AgAlMg<sub>2</sub>Te<sub>4</sub> in I-42m; HSE06 hybrid DFT; theoretical band-gap energy: 2.7 eV
MgZnO2 in P3m1; HSE06 hybrid DFT; theoretical band-gap energy: 3.5 eV; vs measured: Mg0.5Zn0.5O (alloy): band gap = 4.5 eV (film)
Bi<sub>2</sub>Se<sub>4</sub>Sn in R-3m; rev-vdW-DF2 (remark: without spin-orbit coupling); theoretical band-gap energy: 0.2 eV
HgGeTeO₆ in P312; HSE06 hybrid DFT; theoretical band-gap energy: 2.4 eV
BeK<sub>2</sub>Se<sub>2</sub> in Ibam; HSE06 hybrid DFT; theoretical band-gap energy: 3.7 eV
wurtz-stannite CdGeLi<sub>2</sub>O<sub>4</sub>; HSE06 hybrid DFT; theoretical band-gap energy: 4.2 eV
MgZr2O5 in Cmcm; DD-r2SCANH with spin-orbit coupling; theoretical band-gap energy: 7.4 eV
Bi3FeO7 in C2221; r2SCAN meta-GGA; theoretical band-gap energy: 0.0 eV
Ba3In2O5F2 in I4/mmm; HSE06 hybrid DFT; theoretical band-gap energy: 3.2 eV
SrIn2O4 in Pnma; HSE06 hybrid DFT; theoretical band-gap energy: 3.5 eV; vs measured: band gap = 3.67 eV (orthorhombic, powder, diffuse reflectance)
YPO4 in P21/c; DD-r2SCANH with spin-orbit coupling; theoretical band-gap energy: 9.4 eV; vs measured: YPO4 (I41/amd): optical gap = 8.55 eV (powder, 7 K, exciton peak in VUV luminescence excitation spectrum)
Pt<sub>2</sub>Se<sub>3</sub>Tl in P-3m1; HSE06 hybrid DFT; theoretical band-gap energy: 1.0 eV
AgCaF<sub>4</sub> in I4/mcm; HSE06 hybrid DFT; theoretical band-gap energy: 3.2 eV
Mg4AgZn in I422; r2SCAN meta-GGA; theoretical band-gap energy: 0.0 eV
FHMgO in Pnma; HSE06 hybrid DFT; theoretical band-gap energy: 6.9 eV
AlInS<sub>4</sub>Zn in I-4; HSE06 hybrid DFT; theoretical band-gap energy: 3.3 eV
NaLa(SO4)2 in P-1; HSE06 hybrid DFT; theoretical band-gap energy: 7.6 eV
Ba3Mo2O9 in C2/c; HSEsol; theoretical band-gap energy: 4.0 eV
CuCl2 in P-1; r2SCAN+rVV10; theoretical band-gap energy: 0.7 eV
SrFeN2 in P-1; HSE06 hybrid DFT; theoretical band-gap energy: 1.0 eV
Ag<sub>3</sub>KS<sub>2</sub> in Fd-3m; HSE06 hybrid DFT; theoretical band-gap energy: 2.4 eV
Cu2MgSiSe4 in Pmn21; HSE06 hybrid DFT; theoretical band-gap energy: 2.1 eV
Ga<sub>2</sub>O<sub>10</sub>SbSr<sub>2</sub>Ta in P2/c; HSE06 hybrid DFT; theoretical band-gap energy: 4.6 eV
BaCaMgP<sub>2</sub> in Cmc2<sub>1</sub>; DD-r2SCANH with spin-orbit coupling; theoretical band-gap energy: 1.7 eV